Simulation summary

According to PBE, a Cd substitutional on Ga in ordered In0.75Ga0.25N (space group Cm) (under +1.2% of biaxial strain in the (001) plane ({10-11} on the underlying hexagonal axes), 1 in 4) has an a of 12.92 Å, a unit-cell parameter b of 3.526 Å, a unit-cell parameter c of 6.066 Å, a mean distance between the dopant and its 4 nearest neighbours of 2.255 Å and a per-atom volume change ΔV/V_0 of 1.056 %.

At the LDA level, a two-dimensional crystal of S1 Se1 Sn1 (space group P6_3mc) (2 layers) shows a cleaving energy of 0.20 J/m2.

At the PBEsol level, Ge1 Mo1 Si1(110) surface (space group I4mm) (11.5 Å film) shows an electronic DOS in a window of about ±0.2 eV centered on the Fermi energy of 0.538 states/eV per atom.

At the HSE06 level, a neutral missing Hf atom (site 1 of 3) in C2 Hf1 Si1 (space group P3m1) (36-atom cell) (remark: doubtful: the moment doesn't fit the electron count, so bands are partly filled on this k-mesh) shows a theoretical width of the largest electronic gap close to E_F of 0.294 eV, a theoretical energy gap between occupied and unoccupied states of 0.000 eV, a M_tot per cell of 1 μB and a largest atomic spin magnetic moment of 0.405 μB.

At the HSE06@PBE level, a two-dimensional crystal of gallium(II) sulfide (GaS) (space group R3m) (2 layers) shows a theoretical energy gap of 2.82 eV. In experiments on GaS (3-layer polytype, R3m), the band gap is 2.53 eV (nanostructure, optical).

According to PBE, a neutral missing Sr atom in tetragonal STO (30-atom cell) (remark: doubtful: the moment doesn't fit the electron count, so bands are partly filled on this k-mesh) has a theoretical width of the largest electronic gap close to E_F of 1.856 eV and a theoretical energy gap between occupied and unoccupied states of 0.000 eV. Measurements on undoped SrTiO3 (perovskite, I4/mcm) find a band gap of 3.22 eV (single crystal, 8 K, photoluminescence).

According to LDA, a two-dimensional crystal of ordered Hf0.5Zr0.5Se2 (space group P2_1/m) (1 layer) has a harmonic mean of the directional hole effective masses of 0.155 m_e.

According to PET-OMAD-S (machine-learned potential), C1 N2 Ta3(010) surface (space group Imm2) (13.5 Å film) has a surface formation energy of 3.49 J/m2.